Simulation summary

HSE06@PBE run on trigonal Ga2AlP2As (P3m1, #156), pressurized to 2 GPa finished: calculated energy band gap = 2.11 eV
LDA run on CuAuRe2O8 (I-4) finished: calculated energy band gap = 0.69 eV
PBE+D3(BJ) run on Ti3SSe5 (P3m1) finished: calculated energy band gap = 0.00 eV
optB88-vdW run on orthorhombic Ti3Mn3InSb (Amm2, #38), biaxial ε_∥ = +0.8%, (001) plane (remark: doubtful) finished: calculated energy band gap = 0.00 eV
revPBE run on trigonal Al2AsSb (P3m1, #156), biaxial ε_∥ = -2%, (0001) plane finished: calculated energy band gap = 0.47 eV
r2SCAN run on Sc2BiSbSe4Te2, free-standing 2D crystal finished: calculated energy band gap = 1.58 eV
PBEsol run on cubic spinel cadmium indate, biaxial ε_∥ = +1.5%, (001) plane finished: calculated energy band gap = 0.93 eV
PBE run on Ga3AlP2As2 (Fmm2) finished: calculated energy band gap = 1.14 eV
HSEsol run on rhombohedral ScInN2 (R-3m, #166) finished: calculated energy band gap = 3.05 eV
PBEsol run on trigonal Zn4S3Se (P3m1, #156) finished: calculated energy band gap = 1.56 eV
PBE+D3(BJ) run on monoclinic zinc metastannate (C2/m, #12) finished: calculated energy band gap = 1.76 eV; vs experimental value: ZnSnO3 (R-3): optical gap = 3.7 eV (at an unstated temperature, by optical absorption)
LDA (VWN) run on SnGeS2 (Pmn21), at 4 GPa finished: calculated energy band gap = 0.57 eV
r2SCAN run on orthorhombic MoGeSi (Cmmm, #65), uniaxial [001] strain of +2.4% finished: calculated energy band gap = 0.00 eV
PBE0@PBE run on monoclinic In2AlGaO6 (Cm, #8), biaxial ε_∥ = -0.75%, (001) plane finished: calculated energy band gap = 4.56 eV
HSE06 run on Si3C5, sheet finished: calculated energy band gap = 1.65 eV
r²SCAN+rVV10 run on AuIn (R-3m) (remark: doubtful: it relaxed to a cell whose proportions differ from the given one's by over 8%) finished: calculated energy band gap = 0.00 eV; vs experimental value: AuIn (phase not stated): band gap = 0 eV (a metal, no gap)